| crystal | symmetry | system | experiment | theory | remark | result |
|---|---|---|---|---|---|---|
| γ-Na2BeF4 | Pnma | - | - | HSE06 hybrid DFT | - | computed direct band gap 9.14 eV |
| tetragonal TaRuRh2 intermetallic | P4/mmm | - | - | r2SCAN meta-GGA | - | formation energy per atom -0.50 eV/atom |
| trigonal lutetium scandium aluminum oxide (LuScAl2O6) | P-3m1 | - | - | r2SCAN meta-GGA | - | V/N 10.8 Å³ per atom |
| trigonal Si2PF11 | P3m1 | - | - | r2SCAN+rVV10 | - | density 2.30 g/cm^3; signed distance to the hull of all other phases (positive above) 18 meV atom⁻¹; cohesive energy of the solid 4.78 eV/atom |
| monoclinic scandium ruthenium silicide (Sc2RuSi2) | C2/m | - | - | r2SCAN+rVV10 | - | ωp (maximum over directions) 2.38 eV; difference between the maximum and minimum plasma frequencies 0.74 eV |
| rhombohedral (NO2)AgF6 | R-3 | - | - | the Bethe-Salpeter equation (on r2SCAN's bands) | - | BSE binding energy of the lowest singlet exciton 2.917 eV; energy difference ΔE between the lowest bright exciton and the lowest singlet state 1459 meV; total oscillator strength density of the lowest-lying bright exciton 0.11 per nm³; lowest bright exciton oscillator strength for optimally polarised light 0.3 per nm³; exciton singlet–triplet splitting 478.7 meV |
| cubic lanthanum bismuth telluride (La4Bi3Te) | Pm-3m | - | - | r2SCAN meta-GGA | - | density 7.50 g/cm^3; signed distance to the hull of all other phases (positive above) 1 meV atom⁻¹; cohesive energy of the solid 4.57 eV/atom; DOS at EF 0.30 per eV per atom |
| Sr6MgH12Br2 | P-3 | - | - | a symmetry test for piezoelectricity | - | absolute c-axis piezoelectric strain coefficient d33 0.0 pC/N; maximum electromechanical coupling coefficient k_t² 0.0 %; highest longitudinal piezoelectric charge constant 0.0 pC/N; e33,max 0.00 C/m2; maximum effective transverse piezoelectric coefficient e31,f 0.00 C/m2; largest g33 over all crystal orientations 0 mV m/N |
| orthorhombic rubidium cadmium scandium telluride (RbCdScTe3) | Cmcm | - | - | HSE06 hybrid DFT | - | computed direct band gap 1.85 eV |
| LuTaCN | P4/nmm | - | - | r2SCAN+rVV10 | - | formation energy per atom -1.39 eV/atom |
| orthorhombic lanthanum vanadium ruthenium silicide (La2VRu3Si4) | C222 | - | - | a learned potential, at 300 K with vibrations, on a structure that the potential relaxed and DFT didn't | - | volume at 300 K from a machine-learned potential including vibrational effects 17.78 Å³ per atom |
| trigonal lithium mercury gallium fluoride (LiHgGaF6) | P-31c | - | - | r2SCAN meta-GGA | - | formation energy per atom -2.55 eV/atom |
| Li2BiSbO6 | R3 | - | - | r2SCAN meta-GGA | - | Fröhlich electron–LO-phonon coupling constant α for the conduction band 1.80; large electron polaron binding energy 121.6 meV; Fröhlich αh 7.03; mean longitudinal optical phonon energy ħω_LO 66 meV; high-frequency relative permittivity used in polaron modelling 3.91; zero-frequency permittivity ε(0) used in polaron modelling 11.8 |
| hexagonal Ba2Au2GeSi | P-6m2 | - | - | anisotropic Eliashberg theory in PBEsol | - | superconducting critical temperature Tc (anisotropic Migdal–Eliashberg) 5.3 K |
| KHfF5 | Cmce | - | - | HSE06 hybrid DFT | - | computed Eg 9.11 eV |
| tetragonal BaMgZnSn2 intermetallic | P4/nmm | - | - | r2SCAN+rVV10 | - | formation energy per atom -0.56 eV/atom |
| VMoH4 | P4/mmm | - | - | r2SCAN meta-GGA | - | largest atom-resolved magnetic moment 1.32 Bohr magnetons; volume magnetization μ0M 0.00 T; abs(P(EF)) 0.0 %; energy gain of the FM state over the most stable alternative spin configuration -103 meV per magnetic atom |
| tetragonal PdPtSn4 intermetallic | P4/mmm | - | - | phonons alone in r2SCAN, at 300 K | - | mean free path of conduction electrons at 300 K with the r2SCAN meta-GGA 13.0 nm |
| tetragonal Sb4O5 | I-4m2 | - | - | r2SCAN with independent particles and HSE06's gap, where absorption reaches 1 per μm | by direct transitions alone, 0.19 eV above the indirect gap | optical absorption edge taken at α = 1 μm⁻¹ 3.15 eV |
| perovskite-type LaRh3B | - | - | volume = 15.42 Å³/atom (diffraction) | DFT (PBEsol) | - | V/N 15.1 Å³ per atom |
| orthorhombic rubidium palladium telluride (Rb2Pd3Te4) | Fddd | temperature: 300 | - | Boltzmann equation in PET-MAD, on a structure that the potential relaxed and DFT didn't | - | coherence (tunnelling) conductivity normalised to total κL at 300 K (BTE, MLIP force constants) 20 %; MLIP-BTE ratio of four-phonon to total scattering for heat-conducting modes at T = 300 K 15 %; MLIP-BTE mean free path Λ50 at 50% thermal conductivity accumulation at 300 K 8.4 nm |
| tetragonal Sc2Rh3In intermetallic | P4/mmm | - | - | r2SCAN meta-GGA | - | magnetization M 0.00 μB per atom |
| rhombohedral copper scandium indium oxide (Cu2ScInO4) | R-3m | - | - | HSE06 hybrid DFT | - | computed Eg 2.14 eV |
| monoclinic TlSeH | P2_1/m | - | - | r2SCAN meta-GGA | - | density 6.41 g/cm^3; signed distance to the hull of all other phases (positive above) -3 meV atom⁻¹; cohesive energy of the solid 2.57 eV/atom |